First-principles data

At the DFT (LDA) level, MgLaNi2Si2 (P-3m1) shows an E_f of -0.67 eV atom⁻¹.
At the TM level, PbGa₂MgN₄ (#121) shows a volume per atom of 13.1 A^3/atom.
At the r2SCAN+D3(BJ) level, SnH₄ (#15) (at 3 gigapascals) shows a volume per atom of 11.4 A^3/atom.
According to DFT-PBEsol, SnV₃ (#123) has a phonon contribution to the basal-plane electrical resistivity at room temperature of 35.07 μΩ-cm, a phonon-induced electrical resistivity in the c direction at room temperature of 50.52 μΩ-cm, a λ of 0.368 and an electron mean free path at room temperature of 3.456 nm. Measurements on SnV3 (Pm-3n) find an electron–phonon coupling constant of 0.56 (by McMillan's formula, McMillan equation).
According to DFT-PBEsol, InSbF6 (C2/m) (+0.75% shear strain between [100] and [010]) (remark: without LO-TO splitting) has a highest Γ-point phonon frequency of 537 1/cm.
According to TM, inverse perovskite InLa₃N has a mean density of states in a window of roughly ±0.4 eV centred on E_F of 0.550 states/eV per atom.
According to DFT (r2SCAN), B3AlN3As (Pm) has a volume per atom of 10.0 A^3/atom.
At the DFT-PBEsol level, Ga₃Fe₂Mn (#65) shows a bulk modulus B_0 of 146 GPa.
According to DFT-PBEsol, AgMg₂BaSi (#107) has an electron-phonon resistivity at 300 K of 19.7 μΩ-cm.
According to HISS, LaYPt2 (Amm2) (-0.8% biaxial strain in the (001) plane) has a theoretical electronic band gap of 0.00 eV.
At the DFT-PBEsol level, Ga₂MnS₄ (#82) (biaxially strained by -1.5% in the (001) plane) shows a lowest q = 0 optical phonon frequency ν_opt (minus sign if imaginary) of 98.04 1/cm.
At the HISS level, SrMgOTe (P63mc) shows an electron effective mass m* of 0.31 m0.